Simulation summary

compound; symmetry; system; functional; remark; result; experimental value
Pt3Ti3GeSi2; Imm2; neutral vacancy on the Ge sublattice, 36-atom cell, from the pure elements; PBEsol; -; defect formation enthalpy ΔHf 4.22 eV; -
InMg2PN4; Pmn21; -; MS-B86bl; -; cell volume per atom 12.2 Å³ per atom; -
H2InPO5; P-1; -; HSE06; -; cell volume per atom 10.5 Å³ per atom; volume = 10.28 Å³/atom (diffraction)
In2Te5 (diindium pentatelluride); C2/m; isolated sheet, 1 layer; HSE06+D3; -; calculated band gap 1.83 eV; -
MoTaS2Se2; P3m1; neutral Mo-on-Se antisite (site 1 of 4), 36-atom cell, from the pure elements; rVV10; -; defect formation enthalpy ΔHf 4.34 eV; -
Rh5PdSe8; I-4m2; neutral Se-on-Rh antisite (4-fold site), 28-atom cell; PBEsol; -; density of states N(E) averaged over approximately EF ± 0.4 eV 0.528 states/eV per atom; -
TiMnO4; I-4m2; (100) surface, 5.6 Å film; r2SCAN; -; total magnetic moment per atom 0.50 μB per atom; -
Ti2CoS4(0 0 1); C2/m; 5.1 Å film; HSE06; doubtful: it includes the strain energy of another functional's geometry; γ_surf 1.47 J/m2; -